{"formula": "Sn(PO4)F", "sg": "P4/n", "xc": "r2SCAN", "mean atomic volume [Å³/atom]": 11.8}
{"formula": "AlZn", "sg": "R-3m", "xc": "r2SCAN", "mean atomic volume [Å³/atom]": 15.1}
{"formula": "GaTeY", "sg": "P-3m1", "xc": "r2SCAN+rVV10", "mean atomic volume [Å³/atom]": 28.5}
{"formula": "Ca3HSi8", "sg": "R-3m", "xc": "r2SCAN", "mean atomic volume [Å³/atom]": 20.4}
{"formula": "BiCs10Cu4LiNb4Te20", "sg": "C2", "xc": "r2SCAN+rVV10", "mean atomic volume [Å³/atom]": 38.1}
{"formula": "Ba3O19V6", "sg": "P1", "xc": "r2SCAN", "mean atomic volume [Å³/atom]": 15.3}
{"formula": "Mg15AlSi15BAs24P8", "sg": "P1", "xc": "r2SCANh", "mean atomic volume [Å³/atom]": 22.3}
{"formula": "Mg3N6Sb2Zn", "sg": "P2_1", "xc": "r2SCAN+rVV10", "mean atomic volume [Å³/atom]": 13.3}
{"formula": "As2Se3", "sg": "P21/m", "measured": "As2Se3 (P21/c): volume = 25.93 Å³/atom (diffraction)", "xc": "r2SCAN+rVV10", "mean atomic volume [Å³/atom]": 23.9}
{"formula": "CuIn2PSe2", "sg": "I-4m2", "xc": "r2SCAN+rVV10", "mean atomic volume [Å³/atom]": 24.6}
{"formula": "O16Si3Ta4", "sg": "I-43m", "xc": "r2SCAN", "mean atomic volume [Å³/atom]": 11.5}
{"formula": "InPtSb", "sg": "F-43m", "xc": "r2SCAN", "mean atomic volume [Å³/atom]": 22.6}
{"formula": "Gd16MnO40Si7", "sg": "P1", "xc": "r2SCAN", "mean atomic volume [Å³/atom]": 13.1}
{"formula": "AuBa2Cu5La2", "sg": "P-3m1", "xc": "r2SCAN", "mean atomic volume [Å³/atom]": 27.2}
{"formula": "TiSnWO7", "sg": "P21/c", "xc": "r2SCAN+rVV10", "mean atomic volume [Å³/atom]": 11.4}
{"formula": "Al3MoSc2", "sg": "R-3m", "xc": "r2SCAN", "mean atomic volume [Å³/atom]": 18.1}
{"formula": "Fe2As (diiron arsenide)", "sg": "R-3m", "measured": "Fe2As (P4/nmm): volume = 13.10 Å³/atom (diffraction)", "xc": "r2SCAN", "mean atomic volume [Å³/atom]": 13.7}
{"formula": "PSeSi", "sg": "Pnna", "xc": "HSE06+D3", "mean atomic volume [Å³/atom]": 21.6}
{"formula": "FNb7S12", "sg": "R3", "xc": "r2SCAN+rVV10", "mean atomic volume [Å³/atom]": 18.7}
{"formula": "TiCl4", "sg": "P21/c", "measured": "volume = 29.62 Å³/atom (150 K, diffraction)", "xc": "r2SCAN+U", "mean atomic volume [Å³/atom]": 32.1}
{"formula": "In4GaTe5", "sg": "Cmcm", "xc": "r2SCAN+rVV10", "mean atomic volume [Å³/atom]": 34.9}
{"formula": "B2CPa", "sg": "R-3m", "xc": "r2SCAN", "mean atomic volume [Å³/atom]": 11.4}
{"formula": "C2O2Ti3", "sg": "R-3m", "xc": "r2SCAN+rVV10", "mean atomic volume [Å³/atom]": 10.8}
{"formula": "NTaZr", "sg": "P4/mmm", "xc": "r2SCAN", "mean atomic volume [Å³/atom]": 14.2}